Formula	Symmetry	Method	Remark	Result	measured
hexagonal Fe3Mg8Cu9Sb4O27	No. 189	r2SCAN+U	the magnetic order is undecided	maximum on-site magnetic moment 3.75 μB; magnetization 0.10 T; E(lowest non-FM order) − E(FM) -306 meV per magnetic atom	-
MnCo2Si2	C2/m	DFT-r2SCAN	the magnetic order is undecided	maximum on-site magnetic moment 3.17 μB; magnetization 0.68 T; magnitude of the spin polarisation of the Fermi-level density of states 34 %	-
trigonal V2MnBiTe2	No. 164	r2SCAN+rVV10	-	maximum on-site magnetic moment 4.23 μB; magnetization 0.35 T; magnitude of the spin polarisation of the Fermi-level density of states 75 %; E(lowest non-FM order) − E(FM) -59 meV per magnetic atom	-
cubic MnRe4V3	No. 229	DFT-r2SCAN	-	maximum on-site magnetic moment 2.89 μB; magnetization 0.25 T; magnitude of the spin polarisation of the Fermi-level density of states 37 %; E(lowest non-FM order) − E(FM) 75 meV per magnetic atom	-
Cu2PtRuO5	P2/m	DFT-r2SCAN	the magnetic order is undecided	maximum on-site magnetic moment 0.82 μB; magnetization 0.06 T; magnitude of the spin polarisation of the Fermi-level density of states 7 %	-
orthorhombic Ru2O5	No. 57	DFT-r2SCAN	-	maximum on-site magnetic moment 0.99 μB; magnetization 0.00 T; magnitude of the spin polarisation of the Fermi-level density of states 0.00 %; E(lowest non-FM order) − E(FM) -110 meV per magnetic atom	-
YPtCrO5	P21/c	r2SCAN+U	-	maximum on-site magnetic moment 2.37 μB; magnetization 0.00 T; E(lowest non-FM order) − E(FM) -7 meV per magnetic atom	-
triclinic Mo2Cr2Te5	No. 2	r2SCAN+rVV10	the magnetic order is undecided	maximum on-site magnetic moment 3.51 μB; magnetization 0.34 T; magnitude of the spin polarisation of the Fermi-level density of states 57 %; E(lowest non-FM order) − E(FM) 0.0 meV per magnetic atom	-
tetragonal MnZnCuCaSe4	No. 129	DFT-r2SCAN	the magnetic order is undecided	maximum on-site magnetic moment 4.15 μB; magnetization 0.27 T; magnitude of the spin polarisation of the Fermi-level density of states 66 %; E(lowest non-FM order) − E(FM) 0.0 meV per magnetic atom	-
NiCr2ZrO6	R3	r2SCAN+U	the magnetic order is undecided	maximum on-site magnetic moment 2.43 μB; magnetization 0.22 T; E(lowest non-FM order) − E(FM) -28 meV per magnetic atom	-
orthorhombic VGd2O5	No. 33	r2SCAN+U	-	maximum on-site magnetic moment 6.85 μB; magnetization 0.00 T; E(lowest non-FM order) − E(FM) -3 meV per magnetic atom	-
triclinic NbRuGaO6	No. 2	DFT-r2SCAN	-	maximum on-site magnetic moment 0.98 μB; magnetization 0.00 T; magnitude of the spin polarisation of the Fermi-level density of states 7 %	-
hexagonal AlFe3Ti2	No. 194	DFT-r2SCAN	-	maximum on-site magnetic moment 2.18 μB; magnetization 0.51 T; magnitude of the spin polarisation of the Fermi-level density of states 24 %	-
monoclinic HfNiLa2O6	No. 14	r2SCAN+U+rVV10	-	maximum on-site magnetic moment 1.66 μB; magnetization 0.00 T; E(lowest non-FM order) − E(FM) -63.2 meV per magnetic atom	-
monoclinic V2CoNiO7	No. 9	r2SCAN+U	-	maximum on-site magnetic moment 2.53 μB; magnetization 0.00 T; E(lowest non-FM order) − E(FM) -3 meV per magnetic atom	-
tetragonal MnTiH	No. 129	DFT-r2SCAN	-	maximum on-site magnetic moment 3.14 μB; magnetization 0.00 T; magnitude of the spin polarisation of the Fermi-level density of states 0.00 %; E(lowest non-FM order) − E(FM) -190 meV per magnetic atom	-
orthorhombic BiCo3	No. 53	r2SCAN+rVV10	the magnetic order is undecided	maximum on-site magnetic moment 1.96 μB; magnetization 0.92 T; magnitude of the spin polarisation of the Fermi-level density of states 56 %; E(lowest non-FM order) − E(FM) 0.0 meV per magnetic atom	-
monoclinic GeRuO3	No. 14	DFT-r2SCAN	-	maximum on-site magnetic moment 0.79 μB; magnetization 0.00 T; magnitude of the spin polarisation of the Fermi-level density of states 0.00 %; E(lowest non-FM order) − E(FM) -40 meV per magnetic atom	-
tetragonal Pd2Mn	No. 123	DFT-r2SCAN	-	maximum on-site magnetic moment 4.06 μB; magnetization 0.00 T; magnitude of the spin polarisation of the Fermi-level density of states 0.00 %; E(lowest non-FM order) − E(FM) -192 meV per magnetic atom	Pd2Mn (orthorhombic, Pnma): ordered moment 4 μB (powder, for Mn, sample with 32 at% Mn, neutron diffraction)
triclinic MnLaBaF7	No. 2	r2SCAN+U	the magnetic order is undecided	maximum on-site magnetic moment 4.16 μB; magnetization 0.37 T; E(lowest non-FM order) − E(FM) 0.0 meV per magnetic atom	-
trigonal Ru6Bi8Sr7O42	No. 143	DFT-r2SCAN	-	maximum on-site magnetic moment 1.48 μB; magnetization 0.00 T; E(lowest non-FM order) − E(FM) -57 meV per magnetic atom	-
triclinic CoSbO6P	No. 2	r2SCAN+U+rVV10	-	maximum on-site magnetic moment 2.61 μB; magnetization 0.00 T; E(lowest non-FM order) − E(FM) -1 meV per magnetic atom	-
SrRu2Te5	Pmn21	DFT-r2SCAN	the magnetic order is undecided	maximum on-site magnetic moment 0.30 μB; magnetization 0.03 T; magnitude of the spin polarisation of the Fermi-level density of states 25 %; E(lowest non-FM order) − E(FM) 0.0 meV per magnetic atom	-
cubic InTiCo2	No. 225	DFT-r2SCAN	-	maximum on-site magnetic moment 1.38 μB; magnetization 0.00 T; magnitude of the spin polarisation of the Fermi-level density of states 0.00 %; E(lowest non-FM order) − E(FM) -70 meV per magnetic atom	-
orthorhombic PtNi2Fe4	No. 65	DFT-r2SCAN	-	maximum on-site magnetic moment 3.04 μB; magnetization 1.84 T; magnitude of the spin polarisation of the Fermi-level density of states 62 %; E(lowest non-FM order) − E(FM) 21 meV per magnetic atom	-
cubic Ga2Co21B6	No. 225	DFT-r2SCAN	-	maximum on-site magnetic moment 2.09 μB; magnetization 1.08 T; magnitude of the spin polarisation of the Fermi-level density of states 59 %; E(lowest non-FM order) − E(FM) 26 meV per magnetic atom	-
CdCl2-type NiCl2	No. 166	r2SCAN+U+rVV10	-	maximum on-site magnetic moment 1.67 μB; magnetization 0.00 T; E(lowest non-FM order) − E(FM) -1 meV per magnetic atom	ordered moment 2.11 μB (for Ni)
tetragonal Cr2FeO6	No. 136	r2SCAN+U	-	maximum on-site magnetic moment 3.92 μB; magnetization 0.27 T; magnitude of the spin polarisation of the Fermi-level density of states 100 %; E(lowest non-FM order) − E(FM) -13.3 meV per magnetic atom	-
tetragonal V2AlO4	No. 91	r2SCAN+U	-	maximum on-site magnetic moment 2.11 μB; magnetization 0.00 T; E(lowest non-FM order) − E(FM) -65 meV per magnetic atom	-
cubic Ti7CoN8	No. 225	DFT-r2SCAN	the magnetic order is undecided	maximum on-site magnetic moment 2.09 μB; magnetization 0.20 T; magnitude of the spin polarisation of the Fermi-level density of states 34 %; E(lowest non-FM order) − E(FM) 2 meV per magnetic atom	-
rhombohedral GaInCoO4	No. 160	r2SCAN+U	-	maximum on-site magnetic moment 2.50 μB; magnetization 0.00 T; E(lowest non-FM order) − E(FM) -38 meV per magnetic atom	-
tetragonal ZnMn3	No. 129	DFT-r2SCAN	-	maximum on-site magnetic moment 3.82 μB; magnetization 0.00 T; magnitude of the spin polarisation of the Fermi-level density of states 0.00 %; E(lowest non-FM order) − E(FM) -160 meV per magnetic atom	-